rhombohedral ordered In0.5Ga0.5Se0.5Te0.5 (space group R3m), two-dimensional crystal, 2 layers by LDA (remark: doubtful) → ionization potential (IP) 5.18 eV
InGa5Se3S3, two-dimensional crystal by RPBE (remark: doubtful) → ionization potential (IP) 5.81 eV
B3 MgO(110) surface, 9.6 Å film by PBE → ionization potential (IP) 5.52 eV; vs measured: MgO (Fm-3m): ionisation energy = 9.1 eV (UPS)
trigonal ordered Cd0.5Zn0.5Te(11-20) surface (space group P3m1), 8.8 Å film by PBE+D4 → ionization potential (IP) 5.38 eV
rhombohedral Cd2PCl(11-20) surface (space group R3m), 8.6 Å film by WC → ionization potential (IP) 5.35 eV
monoclinic Li2LuBiS4(010) surface (space group C2/m), 9.6 Å film by HSE06@PBE → ionization potential (IP) 5.45 eV
ZrTiO4 (space group P21/m), (010) surface, 3.8 Å film by PBEsol → ionization potential (IP) 7.60 eV
ordered ZrNCl0.75Br0.25, neutral vacant Cl site (Va_Cl) (site 1 of 2) in a sheet, 36-atom cell by r2SCAN → ionization potential (IP) 4.62 eV
rhombohedral ordered Ga0.5In0.5As0.5Sb0.5(11-20) surface (space group R3m), 4.3 Å film by PBE → ionization potential (IP) 4.86 eV
tetragonal ordered Sc0.5In0.5N(001) surface (space group I4_1/amd), 9.1 Å film by LDA → ionization potential (IP) 4.12 eV
wurtzite ZnO (space group P63mc), (10-10) surface, 5.6 Å film by LDA → ionization potential (IP) 6.23 eV; vs measured: ionisation energy = 7.82 eV ((10-10) face)
GaS, neutral S-on-Ga antisite (S_Ga) in a sheet, 36-atom cell by PBE (remark: doubtful) → ionization potential (IP) 6.07 eV
rock-salt KCl (space group Fm-3m), (001) surface, 15.6 Å film by PBE+D3 → ionization potential (IP) 6.26 eV; vs measured: KCl (Fm-3m): ionisation energy = 8.72 eV (photoelectric threshold)
alpha-GeSe, two-dimensional crystal, 3 layers by PBE → ionization potential (IP) 4.52 eV; vs measured: GeSe (orthorhombic layered, Pnma): ionisation energy = 5.48 eV (XPS)
In3PAsSb (space group P3m1), (11-20) surface, 8.7 Å film by PBEsol → ionization potential (IP) 4.87 eV
orthorhombic Ta2O5(010) surface (space group Cmmm), 19.5 Å film by PBE0@PBE → ionization potential (IP) 7.21 eV